DFT results

When a neutral O vacancy in MnB2GeO6 (R-3) (40-atom cell) is calculated with HSE06 hybrid DFT, the theoretical width of the largest electronic gap close to EF is 4.463 eV, the theoretical gap between the highest occupied and lowest unoccupied levels is 4.463 eV, the M_tot per cell is 20 Bohr magnetons and the maximum local spin moment is 4.628 Bohr magnetons.
When substitutional Ti on the Ga site (Ti_Ga) (site 2 of 4) in CdGa4P4S (Cm, no. 8) (on 1 of 12 sublattice sites) is calculated with PBE0, the M_tot per cell is 1 Bohr magnetons and the maximum local spin moment is 0.826 Bohr magnetons.
We ran DFT-LDA on a (010)-oriented film of MgTe (~14 Å thick) and found that its VBM depth below vacuum is 5.95 eV.
When N substituting for O (site 2 of 2) in a sheet of Co2TeO3Cl2 (1 in 12) is calculated with r2SCAN meta-GGA, the EA is 6.18 eV.
When UNi2As2 (Cmme) is calculated with vdW-DF2, the DOS within ~0.4 eV of EF is 1.190 states/eV per atom, the electron spin polarization in an energy window around EF is 59.40 % and the maximum local spin moment is 2.138 Bohr magnetons.
When the LaNbO4 (010) surface (P2/c, no. 13) (17.0 Å thick film) is calculated with HSE06 hybrid DFT, the theoretical minimum direct energy gap is 5.136 eV. Measurements on LaNbO4 (C2/c) find an optical gap of 4.35 eV (from a fit that allows for excitons, at an unstated temperature, by diffuse reflectance, on a powder).
When an ultrathin sheet of VSb3Se8 (R-3m, no. 166) (2 ML) is calculated with r2SCAN+D3(BJ), the theoretical band gap Eg is 0.00 eV.
We ran r2SCAN meta-GGA on a neutral vacancy on the N sublattice (V_N) (site 3 of 4) in ordered Sc0.5Al0.5N (P2/m, no. 10) (32-atom supercell) and found that its mean outward relaxation of the nearest neighbours around the defect is 0.042 Å and its largest displacement of a host atom is 0.124 Å.
When Ta10W (C2/m) is calculated with EAM (force field), the bulk modulus B is 201 GPa.
We ran GGA-PBEsol on Mn3Al2B2 (Cmmm, no. 65) (remark: doubtful) and found that its total magnetic moment per atom is 0.15 μ_B/atom.
We ran MS-PBEl on substitutional Hg on the In site (Hg_In) in CoNi2InSb (P-6m2, no. 187) (on 1 of 6 sublattice sites) (remark: doubtful: it includes the strain energy of another functional's geometry) and found that its substitution energy E_sub is 0.86 eV.
When a (10-10) film of Sr2LaAg6 (about 14 Å thick ({11-20} on the underlying hexagonal axes), with Cd for the outermost Ag) is calculated with HSE06 hybrid DFT, the DOS within ~0.2 eV of EF is 0.554 states/eV per atom.
We ran HSE12s on substitutional Al on the Si site (Al_Si) in Mg3Si2 (P4/mbm, no. 127) (on 1 of 16 sublattice sites) and found that its DOS within ~0.4 eV of EF is 0.235 states/eV per atom.
When an ultrathin sheet of BiSbSTe2 (Cm, no. 8) (layer count 1) is calculated with optB88-vdW (remark: doubtful), the VBM depth below vacuum is 5.28 eV.
We ran HISS on the (101) surface of paratellurite (TeO2) (4.1 Å thick film) (remark: doubtful: it includes the strain energy of another functional's geometry) and found that its γ_surf is 0.22 J m⁻².
When substitutional Al on the Ga site (Al_Ga) in Ti2Ga (I4/mmm, no. 139) (on 1 of 9 sublattice sites) is calculated with HSE06 hybrid DFT, the DOS within ~0.4 eV of EF is 0.430 states/eV per atom.
We ran HSE06 hybrid DFT on the Cr2C (11-20) surface (R-3m, no. 166) (5.5 Å thick film) and found that its DOS within ~0.2 eV of EF is 0.497 states/eV per atom.
We ran r2SCAN meta-GGA on substitutional Ir on the Cu site (Ir_Cu) in stannite-type Cu2HgSiTe4 (on 1 of 8 sublattice sites) (remark: doubtful: the moment doesn't fit the electron count, so bands are partly filled on this k-mesh) and found that its M_tot per cell is 0.898 Bohr magnetons and its maximum local spin moment is 0.385 Bohr magnetons.
We ran HISS on CaAsP2 (P-1, no. 2) and found that its theoretical band gap Eg is 0.67 eV.
When PdNb2Te4Se2 (Cm, no. 8) is calculated with r2SCAN+rVV10, the mean separation ⟨d⟩ between selenium and its 3 closest neighbors is 2.622 Å and the mean separation ⟨d⟩ between tellurium and its 3 closest neighbors is 2.784 Å.
We ran HSE06 hybrid DFT on alpha-Zn3V2O8 and found that its unit-cell edge length a is 6.102 Å, its lattice parameter b is 11.55 Å and its lattice constant c is 8.256 Å. In the lab, it shows a = 6.114, b = 11.53, c = 8.301 Å (powder X-ray diffraction, on the paper's own axes).
We ran HSE06 hybrid DFT on a neutral vacancy on the Au sublattice (V_Au) in CaAuCuGe2 (I-4m2, no. 119) (25-atom supercell) and found that its DOS within ~0.4 eV of EF is 0.311 states/eV per atom.
We ran MACE-MPA-0 (machine-learned potential) on neutral antisite Ti on the Ni sublattice (Ti_Ni) in BaTiNiP2 (I-4m2, no. 119) (pure-element reservoirs, 25-atom supercell) and found that its ΔEf is 0.47 eV.
We ran DFT-LDA on the PdZn3 (100) surface (I4/mmm, no. 139) (7.4 Å thick film) (remark: doubtful: it includes the strain energy of another functional's geometry) and found that its γ_surf is 1.61 J m⁻².
When an ultrathin sheet of CaPS3 (R-3, no. 148) (2 ML) is calculated with r2SCAN+D3(BJ), the VBM depth below vacuum is 7.10 eV.
We ran SevenNet-l3i5 (machine-learned potential) on ordered In0.8Al0.2P0.4Sb0.6 (Cm, no. 8) and found that its formation enthalpy is -0.19 eV atom⁻¹.
We ran HSE12s on the (110) surface of YScZnIn (F-43m) (5.0 Å film) and found that its electron work function is 3.52 eV.
When a neutral vacancy on the Ag sublattice (V_Ag) in ZrNi4Ag (F-43m, no. 216) (pure-element reservoirs, 24-atom supercell) is calculated with vdW-DF-C09 (remark: doubtful: it includes the strain energy of another functional's geometry), the ΔEf is 2.35 eV.
We ran HSE12 on substitutional Hf on the Ta site (Hf_Ta) in TaNi5 (Cmmm, no. 65) (on 1 of 6 sublattice sites) and found that its DOS within ~0.4 eV of EF is 0.377 states/eV per atom.
We ran HLE17 on MgVO2 (I41/amd, no. 141) and found that its maximum local spin moment is 2.688 Bohr magnetons.
When HfTa2WSi2 (Fmm2, no. 42) is calculated with HSE06 hybrid DFT, the DOS within ~0.4 eV of EF is 0.444 states/eV per atom.
When substitutional Co on the Pd site (Co_Pd) (next to 4 Pd and 8 V) in V2Pd3 (I4/mmm, no. 139) (on 1 of 15 sublattice sites) is calculated with r2SCAN meta-GGA, the DOS within ~0.4 eV of EF is 0.907 states/eV per atom.